Calculated properties

Task: estimate the r2SCAN+rVV10 result for Co₂Pd₄Si₃ (space group No. 38) (remark: doubtful).
Answer: volume per atom 13.0 Å³/atom

Q: What does PBE give for Ge₁₁Sn (space group No. 156) (remark: without LO-TO splitting)?
A: The top zone-centre optical mode is 272 1/cm.

Q: What does PBE+D3(BJ) give for PbSiP₂ (space group No. 156) (-1.5% (0001) biaxial strain, out-of-plane dimension fixed)?
A: The average nearest-neighbor distance is 2.337 Å, the minimum first-shell distance around Si is 2.203 Å and the distance from silicon to the furthest atom in its first coordination sphere is 2.319 Å.

Task: estimate the GW (G₀W₀@PBE) result for 3C-gallium monophosphide.
Answer: calculated minimum direct band gap 2.453 eV
When it is measured, the smallest direct gap is 2.76 eV (300 K).

Task: estimate the r2SCAN+rVV10 result for CoMo (space group Pm-3m) (remark: not the ground state; doubtful).
Answer: Hill-averaged Poisson ratio 0.398

Task: estimate the PBEsol+U result for TiWO₄ (space group No. 119) (+3% (001) biaxial strain, out-of-plane dimension fixed).
Answer: average DOS within approximately ±0.2 eV of the Fermi level 0.427 states/eV per atom

Task: estimate the PBEsol result for Zn₃MgSe₂Te₂ (space group No. 156).
Answer: ΔEf -0.61 eV per atom

Task: estimate the MACE-MPA-0 (machine-learned potential) result for Al₂PtTi₃Hf₃ (space group No. 38).
Answer: K0 132 GPa

Q: What does PBEsol give for A7 elemental antimony?
A: The volume per atom is 29.6 Å³/atom.
Experiment gives Sb (R-3m) a volume of 29.99 Å³/atom (78 K, diffraction).

Q: What does LDA give for cubic rhenium(VI) oxide (space group No. 221) (R-3c before relaxation)?
A: The volume per atom is 13.2 Å³/atom.
As measured, it has a volume of 13.02 Å³/atom (diffraction).

Task: estimate the PET-OMat-S (machine-learned potential) result for Ni₄GeSi₃ (space group No. 146).
Answer: volume per atom 11.9 Å³/atom

Task: estimate the revPBE result for Al₂InN₃ (space group No. 9) (-2.25% biaxial strain parallel to (001)).
Answer: calculated minimum direct band gap 2.324 eV